Simulation summary

trigonal ordered BeHg0.5Zn1.5S3 (P3m1, #156); MACE-MPA-0+D3(BJ) (machine-learned potential); volume 18.6 Å³/atom
monoclinic SiS2 (P2_1/c, #14), +0.5% biaxial strain in the (100) plane; B3LYP; theoretical smallest direct gap 4.651 eV
rutile HfO2 (P42/mnm), +3% biaxial strain in the (001) plane; PBE (remark: without LO-TO splitting); top optical phonon 718 cm-1; vs experiment: unstrained HfO2 (monoclinic, P21/c): highest zone-centre phonon = 774 cm⁻¹ (highest Raman-active mode, Raman spectroscopy)
Pb2ZrHfO6 (Pmm2), -0.8% uniaxial strain along [001]; PBE; lattice constant a 4.165 Å; lattice constant b 8.334 Å; lattice constant c 4.231 Å; density 8.822 g/cm³; mean distance to the nearest neighbour 2.152 Å; shortest distance from O to its first shell of neighbours 1.987 Å
rhombohedral Co2Ni3Si10 (R-3m, #166), +1.5% uniaxial strain along [0001], other dimensions held; LDA; density of states within about 0.4 eV of the Fermi level 0.190 states/eV per atom
tetragonal Cs2NiO2 (I4/mmm, #139); PBEsol; elastic constant C44 7.15 GPa; largest spin moment on one atom 1.181 μB; Poisson's ratio (Hill average) 0.327; longitudinal speed of sound in a polycrystal 2.904 km/s; transverse speed of sound in a polycrystal 1.472 km/s; elastic Debye temperature 167.2 K
monoclinic ordered Ga0.75Al0.25N (Pm, #6); r2SCAN; mean distance from the Ga site to its 4 nearest neighbours 1.946 Å
alpha-CsPbBr3; RPBE; bulk modulus 16 GPa; vs experiment: CsPbBr3 (orange 3D perovskite, Pnma): bulk modulus = 15 GPa (single crystal, high-pressure single-crystal XRD)
cubic GaCoO3 (Pm-3m, #221); SevenNet-l3i5 (machine-learned potential) (remark: without LO-TO splitting); top optical phonon 572 cm-1
tetragonal PtCo2Si3 (P4/mmm, #123); PBEsol; energy of formation -0.42 eV/atom
monoclinic Cd6S3Se2Te (Cm, #8), -0.8% uniaxial strain along [010]; PBEsol; longest distance from Te to its first shell of neighbours 2.786 Å; mean transverse strain 0.285 %
MgZnSc4N4F4 (F-43m); PBE; lattice constant a 9.063 Å; density 3.583 g/cm³; mean distance to the nearest neighbour 2.058 Å
W5Co (Cmmm), at 7.5 GPa; EAM (force field); volume 15.0 Å³/atom
cubic Rb2TeBrF6 (Fm-3m, #225), on the lattice of Cs2TeBrF6; optB88-vdW; theoretical band gap 0.00 eV
orthorhombic InLi3Se2 (Cmme, #67), at 1 GPa; PBEsol; density 3.442 g/cm³; mean distance to the nearest neighbour 2.561 Å; shortest distance from Li to its first shell of neighbours 2.555 Å; longest distance from Li to its first shell of neighbours 2.698 Å; change in volume -19.72 %
tetragonal ordered ZnS0.5Te0.5 (P-4m2, #115); rev-vdW-DF2; mean electron mass 0.10 m_e
trigonal Ga3As2Sb (P3m1, #156); PBE; volume 25.8 Å³/atom
BiSbCr2O6 (R3); PBE; lattice constant a 5.567 Å; lattice constant c 14.37 Å; density 6.856 g/cm³; mean distance to the nearest neighbour 2.086 Å
orthorhombic ordered Cd0.5Zn0.5Hf2O5 (Amm2, #38); r2SCAN (remark: doubtful); hole mass (harmonic mean over directions) 2.418 m_e
B2 PdIn, at 3 GPa; PBE; density of states within about 0.2 eV of the Fermi level 0.369 states/eV per atom; mean Fermi velocity 9.581 10⁵ m/s
monoclinic ordered Ba0.5Ca0.5HfO3 (Pm, #6); PBEsol (remark: doubtful); energy of formation -3.36 eV/atom
orthorhombic TiWAl (Fmm2, #42), -2.4% uniaxial strain along [010]; LAK; density of states within about 0.2 eV of the Fermi level 0.746 states/eV per atom
Zn2PI (R3m), at 1 GPa; PBEsol; lowest optical phonon at the zone centre (negative if imaginary) 46.45 cm⁻¹
hexagonal InAlO3 (P6_3/mmc, #194), on the lattice of InGaO3; HSE06; theoretical smallest direct gap 3.857 eV